## PdCs₂Se₈ (I4₁/acd, no. 142)
LAK results
volume: 35.7 Å³/atom

## K3SbS4 (Cmc21)
r2SCAN meta-GGA results
lattice constant a: 10.723 Å
lattice constant b: 11.382 Å
lattice constant c: 7.721 Å
measured: a = 10.712, b = 11.289, c = 7.705 Å (diffraction, on the paper's own axes)